Formula & Symmetry & Case & Theory & Volume [Å³ per atom] & lab value \\
\hline
Sc2SnSeS3 & Cm & - & DFT (PBEsol) & 23.7 & - \\
Hf2GeN & P6_3/mmc & - & HSE03+SOC & 15.2 & - \\
Ba2Sr2In3GaAl4 & I4mm & - & PET-OMat-S (machine-learned potential) & 29.9 & - \\
MoSnO4 & P213 & -1.5% biaxial strain in the (001) plane & r²SCAN+SOC & 16.0 & - \\
Ruddlesden-Popper Sr2TiO4 & I4/mmm & - & LDA+U & 13.0 & volume = 13.58 Å³/atom (diffraction) \\
RbIn2TlSe4 & P-6m2 & (10-10)-plane biaxial strain: -2% & DFT (PBEsol) & 26.5 & - \\
Cu2ZnGeTe4 & I-4 & (110)-plane biaxial strain: +1% & DFT-LDA & 26.6 & - \\
ScZrRuPt & F-43m & - & DFT (PBEsol) & 17.1 & - \\
Hf4PdIn & P2/m & - & DFT (PBEsol) & 20.2 & - \\
seleninyl fluoride & Pca2_1 & under 2 GPa pressure & r²SCAN+D4 & 14.3 & SeOF2 (Pca21) at ambient pressure: volume = 16.44 Å³/atom (diffraction) \\
cubic antiperovskite Ca3GeO & - & - & HSE06 hybrid DFT & 21.0 & volume = 21.14 Å³/atom (diffraction) \\
V2CAl & R-3m & - & HSE06 hybrid DFT & 11.9 & - \\
FrRb3TeSe & I2_12_12_1 & - & HSE06 hybrid DFT & 50.5 & - \\
Mg2PtSn & P6_3/mmc & - & r2SCAN meta-GGA & 19.5 & - \\
CoSiN2 & P6_3/mmc & - & r2SCAN meta-GGA & 9.5 & - \\
Cs3LuBrCl5 & P1 & - & r²SCAN+D3(BJ)-ATM+SOC & 37.7 & - \\